First-principles data

Compound & Space group & Case & Functional & Remark & Result & experiment \\
\hline
WMo$_2$N$_3$ & No. 164 & -3% uniaxial strain along [1-100] & DFT (PBEsol) & - & V/N 10 Å³ per atom & - \\
Cr$_2$Fe$_2$C & No. 123 & - & DFT-LDA & doubtful: it includes the strain energy of another functional's geometry & formation energy 0.2 eV per atom & - \\
AlGaAsP & Pmm2 & +2.4% biaxial strain in the (010) plane, other dimensions held & HSE06@PBE & - & calculated minimum direct energy gap 2.058 eV & - \\
GaAlN2 & P4/mmm & - & PET-OMat-S (machine-learned potential) & - & V/N 9 Å³ per atom & - \\
Pb2GaSbO6 & P4/mmm & - & r2SCAN meta-GGA & - & calculated energy gap 1.3 eV & - \\
ScVPSb & P63mc & at 10 GPa & DFT (PBE) & - & calculated energy gap 0.0 eV & - \\
NaMn2InTe4 & I-42m & +1.5% uniaxial strain along [110] & DFT (PBE) & - & a-axis lattice constant 6.673 Å; unit cell dimension c 12.51 Å; crystallographic density D$_x$ 4.520 g/cm^3; avg. NN distance r$_{NN}$ 2.783 Å; shortest Na–neighbor distance in the first coordination shell 3.042 Å; first-shell Na bond distance (max.) 3.043 Å & - \\
Ga2SeTe2 & R-3m & - & rev-vdW-DF2 & - & bulk modulus B 41 GPa & Ga2SeTe2 (defect zincblende, periodic 2D vacancy structures, F-43m): bulk modulus 45 GPa (powder, 300 K, high-pressure X-ray diffraction in diamond anvil cell) \\
Ca3In & Fm-3m & - & DFT-LDA & - & electronic DOS in a window of about ±0.2 eV centered on the Fermi energy 0.712 states/eV per atom; avg. Fermi velocity v$_F$ 4.061 10⁵ m/s & - \\
WMoSe$_2$Te$_2$ & No. 187 & -0.5% biaxial strain in the (0001) plane & rev-vdW-DF2 & - & perpendicular strain ε$_⊥$ along the (0001) normal 0.239 % & - \\
MgCo7O8 & P3m1 & - & rigid-ion Morse (force field) & not the ground state & V/N 12 Å³ per atom & - \\
Sc$_3$Ga$_5$BAl$_3$N$_{12}$ & No. 157 & -3% biaxial strain in the (10-10) plane, other dimensions held & PBE0 & - & calculated minimum direct energy gap 4.373 eV & - \\
Fe5Co3Pd2 & P4/mmm & - & PET-OMat-S (machine-learned potential) & without LO-TO splitting & highest-frequency Γ mode without LO–TO splitting 263 1/cm & - \\
HfSSe & - & isolated sheet, +0.8% uniaxial strain along a shortest lattice vector & MACE-MPA-0 (machine-learned potential) & - & energy relative to the unstrained structure 0.540 meV atom⁻¹; uniaxial stress as force per unit width (positive for tension) 0.533 N/m & - \\
PbSnI6 & R3 & +1.5% shear strain between [1-100] and [0001] & PBE+D3(BJ) & - & avg. NN distance r$_{NN}$ 2.946 Å; shortest Sn–neighbor distance in the first coordination shell 2.902 Å; first-shell Sn bond distance (max.) 2.921 Å & - \\
inverse perovskite Ca$_3$SnO & - & - & HSE06 hybrid DFT & - & calculated energy gap 0.3 eV & - \\
BaZnAsF & No. 129 & - & r2SCAN meta-GGA & - & crystallographic density D$_x$ 5.753 g/cm^3; avg. NN distance r$_{NN}$ 2.607 Å; a-axis lattice constant 4.232 Å; unit cell dimension c 9.559 Å; mean bond length between the Zn site and its 8 nearest neighbours 2.788 Å & a = 4.235, c = 9.543 Å (powder XRD) \\
MnFe$_3$Co$_2$Ni$_2$ & No. 69 & - & PET-OMat-S (machine-learned potential) & - & wavenumber of the lowest-lying optical phonon at the Brillouin zone centre (negative if imaginary) -95.23 1/cm & - \\
NaMgAs & No. 129 & - & DFT (PBEsol) & - & bulk modulus B 35 GPa & - \\
ZnSiN$_2$ (zinc silicon nitride) & No. 160 & - & DFT-LDA & - & V/N 10 Å³ per atom & - \\
Mo$_4$Se$_4$TeS$_3$ & No. 8 & +1% uniaxial strain along [100] & PBE+D3(BJ) & - & a-axis lattice constant 26.36 Å; length of lattice vector b 3.254 Å; unit cell dimension c 5.619 Å; crystallographic density D$_x$ 6.521 g/cm^3; avg. NN distance r$_{NN}$ 2.488 Å; shortest Se–neighbor distance in the first coordination shell 2.517 Å & - \\
anti-Ruddlesden-Popper Ba4Sb2O & I4/mmm & - & DFT (PBEsol) & - & formation energy -1.6 eV per atom & - \\
3R-tantalum disulphide & - & started as R3m (form 1) & optB88-vdW & - & electronic DOS in a window of about ±0.2 eV centered on the Fermi energy 0.755 states/eV per atom; avg. Fermi velocity v$_F$ 2.699 10⁵ m/s & - \\
VRh2Sn & I4/mmm & - & r2SCAN meta-GGA & - & electronic DOS in a window of about ±0.2 eV centered on the Fermi energy 0.689 states/eV per atom; avg. Fermi velocity v$_F$ 3.126 10⁵ m/s; spin polarisation of the electronic states near the Fermi level 59.41 %; largest local spin magnetic moment μ$_{spin}$ 1.711 μB & - \\
TaReTe4 & P-6m2 & - & optB88-vdW & - & second-order elastic constant C$_{33}$ 47.19 GPa; second-order elastic constant C$_{44}$ 11.52 GPa; Hill-averaged Poisson ratio 0.286 & - \\
TiO2-II & Pbcn & - & PBE0 & - & calculated energy gap 5.0 eV & TiO2 (Pbcn): band gap 3.18 eV (powder, nanostructure, valence-loss EELS and UV-VIS diffuse reflectance) \\
LaLuFe2O6 & R32 & - & MACE-MPA-0 (machine-learned potential) & - & V/N 12 Å³ per atom & - \\
GeBi$_4$Te$_7$ & No. 164 & -2.25% uniaxial strain along [1-100], other dimensions held & HSE06@PBE & - & calculated energy gap 0.6 eV & unstrained GeBi4Te7 (layered, alternating Bi2Te3 quintuple and GeBi2Te4 septuple layers, PbBi4Te7 type, P-3m1): band gap 0.17 eV (single crystal, 23 K, ARPES) \\
fluorite-type CoSi2 & Fm-3m & +1% uniaxial strain along [111] & PET-OMAD-S (machine-learned potential) & - & wavenumber of the lowest-lying optical phonon at the Brillouin zone centre (negative if imaginary) 323.2 1/cm & - \\
ScBi$_2$AlO$_6$ & No. 146 & - & DFT (PBEsol) & doubtful & harmonic average of the effective mass of holes over crystal directions 2.417 m0 & - \\
Na$_3$AlP$_2$ & No. 15 & -1.5% biaxial strain in the (001) plane & GLLB-SC & - & m$_e$* 0.56 m0 & - \\
Fe3CoNi2 & C2/m & +1% uniaxial strain along [001] & DFT (PBEsol) & - & electronic DOS in a window of about ±0.2 eV centered on the Fermi energy 0.904 states/eV per atom; spin polarisation of the electronic states near the Fermi level -61.76 %; largest local spin magnetic moment μ$_{spin}$ 2.676 μB & - \\